DFT results

calcite-type SrCO$_{3}$ by HSE06 -> formation energy -2.3 eV/atom [experiment: SrCO3 (Pnma): formation enthalpy = -2.5291 eV/atom (298 K)]
Cs$_{3}$SbS$_{4}$ (#36) by r2SCAN+rVV10 -> formation energy -1.1 eV/atom
Na$_{3}$LaSb$_{2}$ (sodium lanthanum antimonide) (#31) by HSE06 -> calculated minimum direct energy gap 1.39 eV
MnSbF$_{8}$ (#63) by r2SCAN+U+rVV10 -> formation energy -2.5 eV/atom
MnRhP (manganese rhodium phosphide) (#62) by r²SCAN -> magnetization M 1.1 Bohr magnetons per atom [experiment: MnRhP (P-62m): saturation moment per atom = 1 μB (4.2 K, magnetization)]
Na$_{4}$TlCl$_{5}$ (sodium thallium chloride) (#87) by r2SCAN+rVV10 -> formation energy -1.9 eV/atom
Hg₂AgNaF₆ (R3) by r2SCAN+rVV10 -> shear modulus G 12 GPa, Young's modulus 33 GPa
Y$_{3}$RhTe$_{4}$ (yttrium rhodium telluride) (#122) by r2SCAN+rVV10 -> crystallographic density D$_{x}$ 6.93 g cm⁻³, cohesive energy (E$_{coh}$) 5.07 eV/atom